Calculated properties

PBE+U run on silica (P6₂22) finished: calculated direct band gap = 5.729 eV [lab value: SiO2 (P42/mnm): optical gap 8.75 eV (single crystal, 290 K, optical absorption threshold)]
LDA+U run on germanium dichloride (P-3m1) finished: calculated direct band gap = 2.334 eV
GW (G₀W₀@PBE) run on lithium bismuthide (P6₃/mmc), +2.4% uniaxial strain parallel to [11-20] finished: calculated band gap Eg = 0.78 eV [lab value: unstrained Li3Bi (Fm-3m): band gap 0.7 eV (thermal gap)]
PBEsol run on Cs2HfS3 (P21/m) finished: a-axis length = 8.268 angstrom, length of lattice vector b = 3.852 angstrom, unit cell dimension c = 10.81 angstrom, density = 5.252 g/cm³, average nearest-neighbor distance = 2.757 angstrom, β (conventional cell) = 97.08 deg